When MgGaAlTe4 [I-4] is calculated with HSE06 with spin–orbit coupling, the undoped Seebeck coefficient with scattering by density of states (900 K) is -930 μV/K.

We ran PBEsol+U on gamma-Ti3O5 [C2/c] and found that its static permittivity is 38.

When Pd16S7 [I-43m] is calculated with r2SCAN, the volume is 16 Å³ per atom. As measured, it has a volume of 15.48 Å³/atom (diffraction).

When mobile electrons in ZrCoBi [F$\bar{4}$3m, No. 216] is calculated with HSE06 with spin–orbit coupling, the highest power factor over relaxation time (300 K) is 19 ×10¹⁰ W/(m K² s), the highest power factor over relaxation time (600 K) is 53 ×10¹⁰ W/(m K² s) and the highest power factor over relaxation time (900 K) is 89 ×10¹⁰ W/(m K² s).

When Na$_2$Ga$_2$GeS$_6$ [Fdd2, No. 43] is calculated with r2SCAN (remark: signs depend on the cell's orientation), the piezoelectric stress coefficient (e15) is 0.16 C/m², the piezoelectric stress coefficient (e24) is -0.65 C/m², the piezoelectric stress coefficient (e31) is 0.04 C/m², the piezoelectric stress coefficient (e32) is -0.15 C/m² and the piezoelectric stress coefficient (e33) is 0.10 C/m².

We ran r2SCAN+rVV10 on K$_2$MgZn$_2$Se$_4$ [C2/m, No. 12] and found that its isochoric specific heat at 298 K is 0.392 J/(g K).

We ran r2SCAN+rVV10 on YAlSe$_3$ [Pm, No. 6] (at 600 kelvin) and found that its lattice thermal conductivity is 0.93 W/(m K), its isotopically pure lattice thermal conductivity is 0.93 W/(m K), its lattice thermal conductivity in 100 nm grains is 0.82 W/(m K), its lattice thermal diffusivity is 0.63 mm²/s, its isochoric heat capacity is 1.46 MJ/(m³ K) and its heat capacity weighted anharmonic linewidth percent of frequency is 6.2.

When CaPdSeO$_6$ [P312, No. 149] is calculated with r2SCAN (remark: signs depend on the cell's orientation), the electrons' part of the Pockels coefficient (r22) is -2.23 pm/V and the electrons' part of the Pockels coefficient (r41) is 0.00 pm/V.

We ran HSE06 on Ca$_2$Ga$_2$Se$_2$S$_3$ [P$\bar{3}$m1, No. 164] and found that its electronic permittivity is 5.27, its refractive index is 2.30, its birefringence is 0.133, its reflectance below the gap is 0.155 and its electronic polarisability is 30.3 Å³ per formula unit.

When mobile electrons in Cu$_2$GaBSe$_4$ [I$\bar{4}$, No. 82] is calculated with r2SCAN with spin–orbit coupling, the Seebeck coefficient at 300 K (doping 1e+18 per cm³) is -244 μV/K, the Seebeck coefficient at 300 K (doping 1e+19 per cm³) is -91 μV/K and the Seebeck coefficient at 300 K (doping 1e+20 per cm³) is -61 μV/K.

When AgBi2Se3Cl [P21/m] is calculated with HSE06 with spin–orbit coupling, the undoped conductivity over relaxation time (600 K) is 0.0035 ×10¹⁸ per Ω m s and the undoped conductivity over relaxation time (900 K) is 0.093 ×10¹⁸ per Ω m s.

When Co2MnAl [Fm-3m] (at 600 K) is calculated with r2SCAN (remark: metallic, and in good metals electrons carry most of the heat; the lattice part leaves out scattering by electrons, so may be too high), the lattice thermal conductivity is 22 W/(m K), the isotopically pure lattice thermal conductivity is 22 W/(m K), the lattice thermal conductivity in 100 nm grains is 16 W/(m K), the lattice thermal diffusivity is 6.3 mm²/s, the isochoric heat capacity is 3.53 MJ/(m³ K) and the heat capacity weighted anharmonic linewidth percent of frequency is 0.82.